First-principles data

We ran revTPSS on TiMoAl₄ (Amm2) and found that its computed VBM–CBM gap is 0.00 eV.

When a two-dimensional (2D) nanosheet of Re₃WS₄Se₄ is calculated with LDA (remark: doubtful), the work function Φ is 4.19 eV.

When V3B4 (Immm) (-2% biaxial strain in the (010) plane) is calculated with PET-MAD-S 1.6 (machine-learned potential), the atomic volume is 8.2 Å³/atom. In the lab, unstrained V3B4 (Immm) shows a volume of 8.52 Å³/atom (diffraction).

When YAl₃B₂N₆ (P3m1) is calculated with PBEsol (remark: doubtful: it includes the strain energy of another functional's geometry), the ΔHf is -0.98 eV per atom.